First-principles data

sulphur (S) (P3_221) by SevenNet-0 (machine-learned potential) (remark: doubtful: it relaxed to a cell whose proportions differ from the given one's by over 8%; without LO-TO splitting) -> highest zone-center phonon 442 cm-1 [experimental value: S (Fddd): highest zone-centre phonon = 476.8 cm⁻¹ (vibrational spectroscopy below 20 K)]
TiAl2 (Fm-3m) by DFT (PBE) (remark: without LO-TO splitting) -> highest zone-center phonon 314 cm-1
delta-WN (P-6m2) by DFT (PBEsol) (remark: without LO-TO splitting) -> highest zone-center phonon 486 cm-1
ordered In0.5Al0.5P (P-4m2), (001)-plane biaxial strain: +1.6%, cell clamped out of plane by DFT (r2SCAN) (remark: without LO-TO splitting) -> highest zone-center phonon 392 cm-1